Calculated properties

crystal  space group  system  theory  remark  result  measured
wurtzite gallium mononitride  -  under biaxial strain of +2% in the (0001) plane, other dimensions fixed  GW (G₀W₀@PBEsol)  -  computed smallest direct gap 2.770 eV  unstrained GaN (P63mc): band gap = 3.44 eV (direct)
InGaAsP  #25  -  PET-OMAD-S (machine-learned potential)  -  formation energy -0.3 eV per atom  -
MoSSe  #187  +1.8% shear, axes [1-100] and [11-20]  DFT (LDA)  -  energy relative to the unstrained cell 1.558 meV/atom; shear stress 1.500 GPa  -
CrTaC2  #166  -  rSCAN  -  volume 10 Å³ per atom  -
IrPt  #166  under biaxial strain of -1.5% in the (10-10) plane  MACE-MPA-0 (machine-learned potential)  -  energy relative to the unstrained cell 11.01 meV/atom; mean in-plane stress, positive in tension -8.045 GPa  -
Ca3ZnO4  #221  -  DFT-PBEsol  without LO-TO splitting  highest zone-center phonon 410 cm⁻¹  -
Fe5Pt3Ni4  #6  under biaxial strain of +2.4% in the (001) plane, other dimensions fixed  DFT-PBEsol  -  density of states within about 0.4 eV of the Fermi level 0.990 states/eV per atom; spin polarisation near the Fermi level -44.77 %; largest spin moment on one atom 2.911 μB; energy relative to the unstrained cell 20.27 meV/atom; mean in-plane stress, positive in tension 10.56 GPa  -
LaPt2Zn  #194  using the LaNi2Zn cell parameters  WC  doubtful: the average over energy may be far from the value at the Fermi level itself, and can even change the other way  density of states within about 0.4 eV of the Fermi level 0.418 states/eV per atom  -
WSSe  -  2D sheet, using the SnSSe cell parameters  DFT-PBEsol  -  mean distance to the nearest neighbour 2.524 Å; height between the outermost atoms 2.735 Å; mean distance from the W site to its 6 nearest neighbours 2.549 Å  -
GaVS2Se2  #187  -  r²SCAN+rVV10  -  computed band gap 0.0 eV  -
NaLiNb2O6  R3  -  PBE0@PBE  -  computed smallest direct gap 5.793 eV  -
Si5C7  #38  under an applied pressure of 1.5 GPa  DFT (LDA)  -  volume 12 Å³ per atom  -
ordered Ge0.2Si0.8C  #8  +3% [010] uniaxial strain, lateral dimensions fixed  HSE06@PBE  -  computed smallest direct gap 2.971 eV  -
PbSnI4  -  2D sheet  SCAN  doubtful: it includes the strain energy of another functional's geometry  formation energy -0.7 eV per atom  -
Mg2Cd2SSeTe2  #25  under biaxial strain of -0.5% in the (001) plane  rSCAN  -  computed band gap 1.6 eV  -
B20 cobalt monosilicide  -  -  DFT-PBEsol  -  volume 11 Å³ per atom  -
Sc12MnCoTe4  #189  -  DFT-PBEsol  -  density of states within about 0.4 eV of the Fermi level 1.016 states/eV per atom  -
RuPd2Ni3Si3  Amm2  +1.5% biaxial strain in the (001) plane  DFT-PBE  -  computed band gap 0.0 eV  -
Ni3Fe3Sn2  #187  -  DFT-PBEsol  -  magnetic moment 0.9 μB per atom  -
Ta2PdS6  #12  -  DFT (LDA)  -  computed band gap 0.0 eV  Ta2PdS6 (C2/m): band gap = 0.82 eV (nanostructure, 3 layers)
ReSSe  #164  using the WSSe cell parameters  r²SCAN+rVV10  -  density of states within about 0.2 eV of the Fermi level 0.700 states/eV per atom  -
niobium(IV) selenide  -  2D sheet, using the MoSe2 cell parameters  DFT-PBE  -  density of states within about 0.2 eV of the Fermi level 0.954 states/eV per atom  -
rhombohedral potassium metaniobate  #160  initial space group R3m  MACE-MPA-0 (machine-learned potential)  -  volume 14 Å³ per atom  KNbO3 (P4mm): volume = 12.98 Å³/atom (diffraction)
Au2Ga2SeTe3  Fmm2  on the lattice of In2Ga2SeTe3  DFT-PBE  -  mean distance to the nearest neighbour 2.603 Å; mean distance from the Au site to its 10 nearest neighbours 3.458 Å  -